First-principles data

Within r²SCAN, MgAl (space group P4/mmm) is found to have a volume of 18.9 Å³ per atom.
Within HSE, Li2SnTeO6 (space group Pnn2) is found to have a calculated energy band gap of 4.21 eV. Measurements on it find a band gap of 4.0 eV.